We ran r²SCAN on the Au-Al compound AuAl [#62] and found that its lattice constant a is 6.176 Å, its lattice constant b is 3.547 Å, its lattice parameter c is 6.298 Å, its mass per unit volume is 10.78 g/cm3, its mean NN distance is 2.592 Å and its minimum nearest-neighbour distance is 2.592 Å. Experiment gives AuAl (distorted MnP (B31) type, P21/m) a density of 11 g/cm³ (X-ray density, Guinier X-ray diffraction).

When Br substituting for O in delafossite CuAlO2 [R-3m] (1 in 14) is calculated with r²SCAN, the lattice constant a is 2.889 Å, the lattice parameter c is 17.54 Å, the average of the 4 shortest interatomic distances from the doping site is 2.614 Å and the per-atom volume change ΔV/V_0 is 6.876 %.

When LaRuAsO [P4/nmm] is calculated with r²SCAN, the lattice constant a is 4.124 Å, the lattice parameter c is 8.570 Å, the mass per unit volume is 7.538 g/cm3, the mean NN distance is 2.404 Å and the minimum nearest-neighbour distance is 2.385 Å. Experimentally, LaRuAsO (P4/nmm) has a = 4.12, c = 8.491 Å (ZrCuSiAs type, tetragonal, 300 K, powder XRD).

We ran r²SCAN on Tl substituting for Pb (site 2 of 2) in Pb6S5 [C2/m] (1 in 18) (remark: doubtful: the cells may differ in a second way, such as a distortion that only some of them made, so their differences needn't come from the stated change) and found that its lattice constant a is 7.227 Å, its lattice constant b is 12.53 Å, its lattice parameter c is 7.311 Å, its average of the 5 shortest interatomic distances from the doping site is 3.129 Å and its per-atom volume change ΔV/V_0 is 1.440 %.

When Pt substituting for Ag in MgAg2In [Fm-3m] (1 in 16) is calculated with r²SCAN, the lattice constant a is 6.674 Å, the average of the 8 shortest interatomic distances from the doping site is 2.809 Å and the per-atom volume change ΔV/V_0 is -0.708 %.

When the Y_Pu defect in plutonium(III) hydride (PuH3) [#194] (1/6 substitution) is calculated with GGA-PBEsol (remark: not the ground state), the lattice constant a is 3.667 Å, the lattice parameter c is 6.530 Å, the average of the 11 shortest interatomic distances from the doping site is 2.282 Å and the per-atom volume change ΔV/V_0 is -0.598 %.

We ran r²SCAN on the Co_Pd defect (next to 3 Ag, 6 Pd and 5 Sc) in Sc-Pd-Ag compound Sc3Pd4Ag [#166] (1/16 substitution) and found that its lattice constant a is 4.601 Å, its lattice parameter c is 22.34 Å, its average of the 14 shortest interatomic distances from the doping site is 2.970 Å and its per-atom volume change ΔV/V_0 is -0.970 %.

We ran r²SCAN on the Sb_Ir defect in Nb-Ir compound Nb3Ir [#223] (1/8 substitution) and found that its lattice constant a is 5.165 Å, its average of the 12 shortest interatomic distances from the doping site is 2.918 Å and its per-atom volume change ΔV/V_0 is 0.906 %.

We ran r²SCAN on tellurium (Te) [#19] and found that its lattice constant a is 7.589 Å, its lattice constant b is 8.581 Å and its lattice parameter c is 9.659 Å.

We ran r²SCAN on Se substituting for Te in Cu2CdSiS2Te2 [C2] (1 in 8) and found that its lattice constant a is 12.22 Å, its lattice constant b is 5.781 Å, its lattice parameter c is 5.773 Å, its average of the 4 shortest interatomic distances from the doping site is 2.503 Å and its per-atom volume change ΔV/V_0 is -1.401 %.

We ran r²SCAN on Cu substituting for Si in Ti5Si3 [P63/mcm] (16.7% Cu) and found that its lattice constant a is 7.434 Å, its lattice parameter c is 5.136 Å, its average of the 11 shortest interatomic distances from the doping site is 2.717 Å and its per-atom volume change ΔV/V_0 is -0.020 %.

We ran r²SCAN on the C_B defect in CuBS2 [#122] (1/10 substitution) and found that its lattice constant a is 4.987 Å, its lattice parameter c is 9.077 Å, its average of the 4 shortest interatomic distances from the doping site is 1.992 Å and its per-atom volume change ΔV/V_0 is 0.376 %.